First-principles data

Within PET-OMAD-S+D3(BJ) (machine-learned potential), CO2 (R-3c, No. 167) (at 2 gigapascals) is found to have a cell volume per atom of 12.3 Å^3/atom. In the lab, CO2 (Pa-3) at ambient pressure shows a volume of 14.82 Å³/atom (150 K, diffraction).
Within PBEsol, RbZn4As3 (P4/mmm, No. 123) is found to have a cell volume per atom of 21.8 Å^3/atom. Experiment gives it a volume of 22.52 Å³/atom (200 K, diffraction).